r²SCAN run on ZrRuCoGe in P-43m, No. 215 finished: DOS near E_F (about ±0.4 eV) = 0.242 states/eV per atom, spin polarisation near the Fermi level = 89.14 %, maximum local spin moment = 1.243 μ_B, E − E(F-43m ordering) = -43.04 meV per atom
HSE06 run on kesterite CdCu2GeSe4 in I-4, No. 82 finished: theoretical lowest direct band-gap energy E_dir = 1.067 eV, median energy of optical transitions = 5.277 eV; vs measured: CdCu2GeSe4 (tetragonal stannite, I-42m): band gap 1.2 eV (single crystal, 300 K, optical absorption)